Relaxed structures from a DFT study of K on Pb's site in PbSe (Fm-3m)

They can include metastable forms and reference structures, such as a clean host or a free molecule. Learned potentials proposed many of the starting structures, and made any amorphous part.

A periodic cell (KPb26Se27, charge -1), relaxed in r2SCAN+rVV10:
54
Lattice="9.2109 0 -9.2109 0 9.2109 -9.2109 9.2109 9.2109 0" pbc="T T T"
Pb 12.259 9.208 -15.363
Se 12.272 12.287 -15.36
Se 9.196 9.211 -15.275
Se 15.339 15.344 -15.339
Pb 6.149 6.147 -12.272
Se 9.221 6.122 -12.284
Pb 12.281 6.156 -12.29
Se 6.14 9.213 -12.283
Pb 9.2 9.213 -12.282
Se 12.308 9.211 -12.309
Pb 15.359 9.213 -12.266
Pb 6.154 12.28 -12.269
Se 9.221 12.305 -12.288
Pb 12.28 12.267 -12.289
Se 15.356 12.293 -12.276
Se 12.291 15.339 -12.289
Pb 6.164 3.059 -9.204
Se 9.214 3.163 -9.213
Se 6.136 6.125 -9.202
Pb 9.208 6.135 -9.219
Se 12.287 6.119 -9.223
Se 3.15 9.209 -9.221
Pb 6.145 9.213 -9.218
Se 9.211 9.211 -9.215
Pb 12.275 9.212 -9.207
Se 15.271 9.212 -9.197
Se 6.135 12.305 -9.203
Pb 9.212 12.288 -9.216
Se 12.283 12.301 -9.223
Se 9.213 15.26 -9.215
Pb 6.161 15.366 -9.206
Pb 12.263 15.366 -9.218
Pb 6.154 0 -6.154
Pb 9.2 3.055 -6.165
Pb 12.262 6.14 -6.158
Pb 12.266 12.279 -6.156
Pb 9.2 15.366 -6.169
Se 6.127 3.079 -6.128
Se 3.064 6.131 -6.147
Se 9.201 6.117 -6.136
Pb 6.133 6.15 -6.139
Se 6.106 9.211 -6.112
Pb 9.213 9.209 -6.149
Se 12.282 9.21 -6.143
Pb 6.131 12.272 -6.14
Se 9.201 12.3 -6.138
Se 9.219 9.213 -3.151
Pb 0.002 3.057 -3.059
Se 3.079 3.084 -3.081
Se 6.147 6.135 -3.062
Pb 9.211 6.154 -3.063
Pb 12.263 9.211 -3.055
K 0.001 0 -0.002
Pb 3.056 3.056 -0.006

A periodic cell (KPb26Se27, charge +1), relaxed in r2SCAN+rVV10:
54
Lattice="9.2109 0 -9.2109 0 9.2109 -9.2109 9.2109 9.2109 0" pbc="T T T"
Se 8.571 9.214 -16.045
Pb 12.246 9.212 -15.353
Se 12.215 12.278 -15.338
Pb 15.272 12.351 -15.274
Se 15.263 15.342 -15.264
Se 9.196 6.141 -12.331
Pb 12.262 6.118 -12.266
Pb 9.271 9.213 -12.339
Se 12.293 9.211 -12.295
Pb 15.344 9.211 -12.253
Se 9.197 12.289 -12.328
Pb 12.263 12.305 -12.266
Se 12.272 15.375 -12.273
Pb 6.142 6.1 -12.197
Pb 6.144 12.318 -12.196
Se 15.339 12.274 -12.212
Se 6.152 9.209 -12.038
Se 9.495 9.212 -9.506
Pb 9.267 6.072 -9.28
Pb 12.332 9.209 -9.274
Pb 9.272 12.351 -9.276
Se 9.247 15.261 -9.25
Se 9.248 3.163 -9.249
Pb 3.121 6.112 -9.2
Se 12.324 6.132 -9.198
Pb 3.122 12.303 -9.199
Se 12.328 12.284 -9.197
Pb 6.245 3.105 -9.13
Se 6.178 6.1 -9.13
Se 3.428 9.207 -9.135
Pb 6.251 9.21 -9.118
Se 6.177 12.327 -9.128
Pb 6.235 15.313 -9.136
Se 16.045 9.209 -8.573
Pb 9.111 9.212 -6.26
Pb 9.125 15.317 -6.25
Pb 9.132 3.112 -6.242
Se 9.127 6.096 -6.18
Se 9.128 12.323 -6.181
Se 6.053 3.08 -6.053
Se 2.999 6.148 -6.128
Pb 6.058 6.072 -6.068
Pb 12.193 6.104 -6.148
Se 12.032 9.213 -6.147
Pb 12.195 12.321 -6.145
Se 5.903 9.211 -5.91
Pb 15.014 9.211 -5.812
Se 9.135 9.216 -3.428
Se 3.062 3.048 -3.061
Pb 9.197 6.119 -3.132
Pb 12.28 9.212 -3.072
Pb 9.197 12.312 -3.128
Se 6.128 6.146 -3.006
K 0.466 0.001 -0.467

A periodic cell (KPb63Se64, charge -1), relaxed in r2SCAN+rVV10:
128
Lattice="-12.2813 0 12.2813 0 12.2813 12.2813 -12.2813 12.2813 0" pbc="T T T"
K -0.001 -0.001 0
Pb -3.051 3.054 0.003
Pb -6.142 6.141 0
Pb -0.004 3.054 3.05
Pb -3.058 0 3.055
Se -3.075 3.071 3.074
Se -6.144 6.141 3.071
Se -9.213 9.209 3.071
Pb -9.233 12.281 3.053
Se -12.289 12.282 3.162
Pb -6.144 0 6.142
Se -6.143 3.071 6.141
Se -9.212 6.14 6.14
Pb -6.143 6.141 6.141
Se -3.073 6.141 6.142
Pb -0.002 6.14 6.14
Pb -15.35 9.214 6.141
Se -12.284 9.203 6.141
Pb -9.218 9.216 6.139
Se -6.143 9.21 6.141
Se -15.361 12.281 6.145
Pb -12.285 12.281 6.134
Se -9.205 12.281 6.139
Pb -6.144 12.281 6.142
Pb -15.35 15.349 6.142
Pb -9.217 15.346 6.14
Se -12.284 15.359 6.141
Pb -9.23 0 9.228
Pb -12.281 3.053 9.23
Se -9.209 3.071 9.208
Pb -15.348 6.141 9.217
Se -12.282 6.142 9.206
Pb -9.216 6.14 9.215
Se -6.141 6.14 9.211
Pb -18.424 9.214 9.215
Se -15.355 9.21 9.21
Pb -12.282 9.217 9.218
Se -9.21 9.208 9.207
Pb -6.142 9.216 9.216
Se -3.072 9.209 9.21
Pb 0 9.228 9.229
Se -18.421 12.281 9.206
Pb -15.347 12.281 9.22
Se -12.284 12.281 9.227
Pb -9.219 12.281 9.217
Se -6.141 12.281 9.204
Pb -3.054 12.281 9.231
Pb -18.423 15.348 9.215
Pb -12.282 15.345 9.219
Pb -6.141 15.347 9.216
Se -15.354 15.352 9.21
Se -9.209 15.354 9.208
Pb -15.348 18.421 9.217
Se -12.282 18.421 9.206
Pb -9.216 18.422 9.215
Pb -9.232 3.053 12.28
Se -12.282 3.165 12.282
Se -15.358 6.142 12.282
Pb -12.283 6.133 12.281
Se -9.208 6.141 12.28
Pb -6.142 6.141 12.281
Se -18.424 9.203 12.281
Pb -15.345 9.218 12.283
Se -12.283 9.222 12.281
Pb -9.221 9.217 12.279
Se -6.143 9.203 12.282
Se -21.402 12.281 12.277
Pb -18.432 12.281 12.283
Se -15.339 12.281 12.282
Pb -12.283 12.281 12.281
Se -9.228 12.281 12.282
Pb -6.135 12.281 12.284
Se -3.164 12.281 12.288
Pb -15.344 15.345 12.284
Se -12.283 15.341 12.281
Pb -9.22 15.345 12.28
Se -18.423 15.359 12.282
Se -6.142 15.36 12.282
Se -15.357 18.421 12.282
Pb -12.282 18.43 12.28
Se -9.207 18.421 12.281
Se -12.283 21.398 12.28
Pb -15.333 21.509 12.283
Pb -9.233 21.509 12.279
Pb -15.35 6.14 15.348
Pb -9.219 6.14 15.346
Pb -18.427 9.216 15.347
Pb -12.286 9.217 15.342
Pb -6.144 9.214 15.348
Pb -15.35 12.281 15.348
Se -12.284 12.281 15.337
Pb -9.221 12.281 15.345
Pb -18.426 15.346 15.348
Pb -12.285 15.345 15.343
Pb -6.144 15.348 15.348
Pb -15.35 18.423 15.349
Pb -9.22 18.421 15.346
Pb -12.286 21.508 15.33
Se -12.284 6.142 15.356
Se -15.358 9.208 15.355
Se -9.212 9.21 15.353
Se -18.427 12.281 15.362
Se -6.147 12.281 15.36
Se -21.494 15.353 15.353
Se -15.357 15.354 15.356
Se -9.212 15.352 15.353
Se -18.425 18.422 15.353
Se -12.285 18.421 15.356
Se -15.357 21.491 15.354
Pb -15.351 9.216 18.423
Se -12.283 9.203 18.421
Pb -9.217 9.214 18.421
Se -15.363 12.281 18.425
Pb -12.284 12.281 18.43
Se -9.207 12.281 18.42
Pb -15.35 15.347 18.424
Pb -9.217 15.348 18.421
Se -18.423 15.353 18.423
Se -12.283 15.36 18.422
Se -21.493 18.422 18.421
Pb -18.424 18.421 18.422
Se -15.354 18.422 18.423
Pb -12.283 18.422 18.421
Se -18.424 21.491 18.422
Se -12.278 12.281 21.401
Se -15.353 15.354 21.492
Se -18.422 18.422 21.492
Se -21.491 21.491 21.489

A periodic cell (KPb26Se27, charge -1), relaxed in HSE06:
54
Lattice="9.2109 0 -9.2109 0 9.2109 -9.2109 9.2109 9.2109 0" pbc="T T T"
Pb 12.262 9.21 -15.366
Se 12.275 12.287 -15.357
Se 15.34 15.342 -15.34
Se 9.199 9.21 -15.248
Pb 6.149 6.148 -12.272
Se 9.22 6.121 -12.285
Pb 12.275 6.153 -12.283
Se 6.135 9.214 -12.287
Pb 9.196 9.211 -12.272
Se 12.316 9.211 -12.317
Pb 15.362 9.212 -12.268
Pb 6.151 12.278 -12.27
Se 9.218 12.306 -12.287
Pb 12.275 12.269 -12.283
Se 15.355 12.292 -12.278
Se 12.292 15.341 -12.292
Pb 6.161 3.059 -9.207
Se 9.21 3.192 -9.211
Se 6.137 6.122 -9.202
Pb 9.207 6.143 -9.219
Se 12.287 6.117 -9.219
Se 3.177 9.21 -9.221
Pb 6.153 9.211 -9.223
Se 9.211 9.211 -9.213
Pb 12.267 9.212 -9.202
Se 15.244 9.213 -9.2
Se 6.134 12.306 -9.203
Pb 9.212 12.28 -9.215
Se 12.284 12.302 -9.22
Se 9.211 15.231 -9.211
Pb 6.158 15.365 -9.209
Pb 12.26 15.364 -9.22
Pb 9.202 3.057 -6.163
Pb 12.263 6.144 -6.157
Pb 9.218 9.211 -6.157
Pb 15.367 9.211 -6.16
Pb 12.266 12.275 -6.155
Pb 9.201 15.363 -6.167
Se 6.128 3.081 -6.13
Se 3.066 6.132 -6.145
Se 9.202 6.116 -6.135
Pb 6.138 6.152 -6.145
Se 6.103 9.211 -6.106
Se 12.285 9.21 -6.137
Pb 6.138 12.27 -6.145
Se 9.201 12.302 -6.138
Se 9.22 9.213 -3.178
Pb 0.002 3.059 -3.057
Se 3.08 3.081 -3.082
Se 6.146 6.135 -3.065
Pb 9.211 6.153 -3.059
Pb 12.26 9.211 -3.053
Pb 3.052 3.058 -0.008
K 9.21 9.212 -0.002

A periodic cell (KPb26Se27, net moment 1 μB), relaxed in HSE06:
54
Lattice="9.2109 0 -9.2109 0 9.2109 -9.2109 9.2109 9.2109 0" pbc="T T T"
Pb 9.213 6.176 -15.36
Pb 12.262 9.212 -15.359
Pb 9.208 12.248 -15.367
Se 12.286 12.298 -15.355
Se 15.352 15.335 -15.351
Se 9.203 9.211 -15.26
Se 9.208 6.109 -12.273
Pb 6.14 6.158 -12.281
Pb 12.276 6.165 -12.278
Se 6.134 9.212 -12.294
Pb 9.193 9.208 -12.289
Se 12.315 9.211 -12.319
Pb 15.355 9.21 -12.267
Pb 6.133 12.265 -12.285
Se 9.205 12.318 -12.281
Pb 12.271 12.256 -12.286
Se 15.351 12.3 -12.29
Se 12.281 15.333 -12.281
K 9.207 0.002 -9.209
Se 9.207 3.206 -9.218
Se 6.146 6.111 -9.211
Se 12.28 6.104 -9.208
Pb 3.061 6.174 -9.21
Pb 9.21 6.154 -9.211
Pb 15.36 6.174 -9.213
Se 3.159 9.211 -9.22
Pb 6.133 9.211 -9.234
Se 9.207 9.21 -9.212
Pb 12.286 9.212 -9.199
Se 15.26 9.212 -9.204
Pb 15.358 12.247 -9.218
Pb 3.056 12.253 -9.215
Se 6.136 12.316 -9.214
Pb 9.203 12.267 -9.214
Se 12.273 12.314 -9.21
Se 9.216 15.218 -9.208
Pb 6.165 0 -6.166
Pb 6.14 12.263 -6.152
Se 6.139 3.088 -6.142
Se 3.077 6.124 -6.141
Se 9.214 6.107 -6.138
Pb 6.147 6.16 -6.146
Pb 12.279 6.156 -6.142
Se 6.104 9.212 -6.11
Pb 9.23 9.212 -6.138
Se 12.29 9.211 -6.135
Se 9.211 12.312 -6.145
Pb 12.274 12.266 -6.145
Se 9.217 9.213 -3.161
Se 3.067 3.09 -3.072
Se 6.142 6.124 -3.075
Pb 9.208 6.171 -3.064
Pb 9.204 12.25 -3.067
Pb 3.042 0.001 -3.044

A periodic cell (KPb26Se27, charge +1), relaxed in HSE06:
54
Lattice="9.2109 0 -9.2109 0 9.2109 -9.2109 9.2109 9.2109 0" pbc="T T T"
Se 8.543 9.214 -16.052
Se 12.215 12.28 -15.339
Pb 15.273 12.358 -15.274
Se 15.259 15.341 -15.26
Se 9.197 6.133 -12.328
Pb 12.263 6.112 -12.268
Pb 9.279 9.213 -12.299
Se 12.293 9.211 -12.294
Se 9.199 12.295 -12.326
Pb 12.264 12.311 -12.268
Se 12.268 15.38 -12.27
Pb 6.141 6.098 -12.197
Pb 6.144 12.322 -12.197
Se 15.34 12.277 -12.211
Se 6.127 9.209 -12.04
Se 9.473 9.211 -9.478
Pb 9.269 6.072 -9.282
Pb 12.293 9.21 -9.283
Pb 9.274 12.35 -9.277
Se 9.246 3.194 -9.247
Pb 3.127 6.101 -9.201
Se 12.323 6.128 -9.2
Pb 3.129 12.314 -9.199
Se 12.326 12.29 -9.198
Se 9.246 15.229 -9.248
Pb 6.253 3.127 -9.123
Se 6.175 6.099 -9.13
Se 3.441 9.207 -9.138
Pb 6.236 9.21 -9.136
Se 6.173 12.328 -9.129
Pb 6.243 15.291 -9.129
Se 16.051 9.209 -8.546
Pb 9.118 15.295 -6.259
Pb 9.124 3.133 -6.25
Se 9.128 6.095 -6.175
Pb 9.128 9.212 -6.24
Se 9.13 12.323 -6.178
Se 2.999 6.146 -6.129
Pb 6.058 6.065 -6.068
Pb 12.193 6.1 -6.148
Pb 3.081 9.211 -6.144
Se 12.033 9.214 -6.127
Pb 12.194 12.325 -6.145
Se 6.049 3.082 -6.049
Se 5.924 9.211 -5.929
Pb 15.022 9.211 -5.818
Se 9.137 9.216 -3.443
Se 3.058 3.042 -3.058
Pb 9.195 6.109 -3.138
Pb 6.137 9.211 -3.086
Pb 12.293 9.211 -3.087
Pb 9.197 12.322 -3.136
Se 6.128 6.143 -3.005
K 0.464 0.001 -0.465

A periodic cell (KPb26Se27, charge -1), relaxed in DD-RSH-CAM:
54
Lattice="9.2109 0 -9.2109 0 9.2109 -9.2109 9.2109 9.2109 0" pbc="T T T"
Pb 12.261 9.21 -15.368
Se 12.275 12.288 -15.358
Se 9.199 9.21 -15.253
Se 15.34 15.341 -15.339
Pb 6.149 6.148 -12.272
Se 9.22 6.12 -12.286
Pb 12.276 6.152 -12.284
Se 6.134 9.214 -12.287
Pb 9.197 9.211 -12.271
Se 12.316 9.211 -12.318
Pb 15.363 9.212 -12.267
Pb 6.151 12.278 -12.27
Se 9.218 12.308 -12.288
Pb 12.276 12.27 -12.283
Se 15.355 12.292 -12.278
Se 12.293 15.341 -12.293
Pb 6.162 3.059 -9.207
Se 9.211 3.187 -9.211
Se 6.137 6.121 -9.201
Pb 9.207 6.143 -9.219
Se 12.287 6.116 -9.219
Se 3.172 9.21 -9.221
Pb 6.154 9.211 -9.222
Se 9.211 9.211 -9.213
Pb 12.267 9.212 -9.203
Se 15.249 9.213 -9.201
Se 6.134 12.307 -9.203
Pb 9.212 12.28 -9.215
Se 12.285 12.303 -9.221
Se 9.211 15.236 -9.211
Pb 6.159 15.366 -9.208
Pb 12.259 15.364 -9.22
Pb 9.202 3.056 -6.164
Pb 12.263 6.143 -6.157
Pb 9.217 9.211 -6.157
Pb 15.367 9.211 -6.16
Pb 12.265 12.276 -6.155
Pb 9.201 15.364 -6.167
Se 6.127 3.082 -6.129
Se 3.066 6.131 -6.145
Se 9.202 6.115 -6.135
Pb 6.138 6.152 -6.144
Se 6.102 9.211 -6.106
Se 12.285 9.21 -6.136
Pb 6.137 12.271 -6.144
Se 9.2 12.303 -6.138
Se 9.219 9.213 -3.173
Pb 0.003 3.058 -3.056
Se 3.081 3.082 -3.083
Se 6.146 6.135 -3.065
Pb 9.212 6.154 -3.058
Pb 12.26 9.211 -3.053
Pb 3.051 3.057 -0.008
K 9.21 9.212 -0.002

A periodic cell (KPb26Se27, net moment 1 μB), relaxed in DD-RSH-CAM:
54
Lattice="9.2109 0 -9.2109 0 9.2109 -9.2109 9.2109 9.2109 0" pbc="T T T"
Pb 9.212 6.176 -15.362
Pb 12.26 9.212 -15.361
Pb 9.207 12.248 -15.369
Se 12.286 12.299 -15.355
Se 9.203 9.211 -15.269
Se 15.351 15.333 -15.35
Se 9.209 6.107 -12.275
Pb 6.141 6.158 -12.28
Pb 12.276 6.165 -12.277
Se 6.132 9.212 -12.296
Pb 9.194 9.208 -12.288
Se 12.316 9.211 -12.321
Pb 15.357 9.211 -12.265
Pb 6.134 12.265 -12.284
Se 9.205 12.32 -12.283
Pb 12.271 12.256 -12.286
Se 15.351 12.302 -12.29
Se 12.282 15.332 -12.283
K 9.207 0.002 -9.209
Se 9.207 3.196 -9.218
Se 6.144 6.109 -9.211
Se 12.282 6.102 -9.208
Pb 3.059 6.174 -9.211
Pb 9.21 6.152 -9.211
Pb 15.362 6.174 -9.212
Se 3.151 9.211 -9.219
Pb 6.134 9.211 -9.233
Se 9.207 9.211 -9.212
Pb 12.286 9.212 -9.2
Se 15.268 9.212 -9.204
Pb 15.36 12.247 -9.218
Pb 3.054 12.252 -9.216
Se 6.134 12.319 -9.214
Pb 9.203 12.269 -9.214
Se 12.274 12.316 -9.21
Se 9.216 15.228 -9.209
Pb 6.166 0 -6.167
Pb 6.141 12.264 -6.153
Se 6.138 3.09 -6.141
Se 3.077 6.122 -6.141
Se 9.213 6.104 -6.137
Pb 6.147 6.159 -6.146
Pb 12.279 6.157 -6.143
Se 6.102 9.212 -6.108
Pb 9.229 9.212 -6.138
Se 12.291 9.211 -6.134
Se 9.21 12.315 -6.143
Pb 12.273 12.265 -6.146
Se 9.216 9.213 -3.152
Se 3.068 3.092 -3.073
Se 6.142 6.123 -3.076
Pb 9.209 6.172 -3.062
Pb 9.204 12.25 -3.065
Pb 3.041 0.001 -3.044

A periodic cell (KPb26Se27, charge +1), relaxed in DD-RSH-CAM:
54
Lattice="9.2109 0 -9.2109 0 9.2109 -9.2109 9.2109 9.2109 0" pbc="T T T"
Se 8.552 9.215 -16.054
Pb 12.27 9.212 -15.351
Se 12.215 12.279 -15.339
Pb 15.276 12.351 -15.276
Se 15.26 15.342 -15.262
Se 9.197 6.133 -12.33
Pb 12.264 6.112 -12.268
Pb 9.276 9.213 -12.316
Se 12.294 9.211 -12.296
Pb 15.345 9.211 -12.276
Se 9.199 12.295 -12.327
Pb 12.264 12.311 -12.268
Se 12.268 15.382 -12.27
Pb 6.141 6.1 -12.197
Pb 6.143 12.319 -12.196
Se 15.339 12.276 -12.21
Se 6.131 9.208 -12.034
Se 9.479 9.211 -9.484
Pb 9.265 6.078 -9.279
Pb 12.309 9.209 -9.28
Pb 9.271 12.344 -9.274
Se 9.247 3.188 -9.247
Pb 3.123 6.104 -9.2
Se 12.324 6.128 -9.2
Pb 3.125 12.31 -9.198
Se 12.327 12.29 -9.198
Se 9.246 15.236 -9.248
Pb 6.25 3.116 -9.124
Se 6.174 6.098 -9.132
Se 3.447 9.207 -9.137
Pb 6.255 9.21 -9.12
Se 6.172 12.33 -9.131
Pb 6.239 15.302 -9.131
Se 16.053 9.208 -8.555
Pb 9.111 9.212 -6.259
Pb 9.119 15.306 -6.256
Pb 9.126 3.122 -6.246
Se 9.13 6.093 -6.175
Se 9.132 12.324 -6.177
Se 6.05 3.081 -6.05
Se 2.998 6.147 -6.128
Pb 6.06 6.071 -6.07
Pb 12.193 6.102 -6.148
Se 12.026 9.214 -6.13
Pb 12.194 12.323 -6.145
Se 5.916 9.211 -5.921
Pb 15.021 9.211 -5.818
Se 9.136 9.217 -3.449
Se 3.058 3.04 -3.058
Pb 9.194 6.113 -3.134
Pb 12.29 9.211 -3.084
Pb 9.196 12.318 -3.132
Se 6.128 6.144 -3.005
K 0.469 0.001 -0.471
